First-principles data

compound  symmetry  case  method  result  measured
Pd6 Si1  P4/mmm  -  HSE06  computed Eg 0.00 eV  -
Ag5 Pd5 Sn2  Pmm2  ordered, space group Pmm2, 58% unlike pairs  r2SCAN  theoretical density 10.75 g/cm³; mean nearest-neighbour distance 2.795 Å; lattice parameter a 4.124 Å; lattice parameter b 4.134 Å; cell length c 11.86 Å  -
C16H10HgN4O2  P-1  at 2 GPa  rVV10  volume per atom 9.4 A^3/atom  C16H10HgN4O2 (P-1) at ambient pressure: volume 10.44 Å³/atom (85 K, diffraction)
Ag1 Co2 Zr2  P4/mbm  -  r2SCAN+rVV10  ΔEf -0.13 eV/atom  -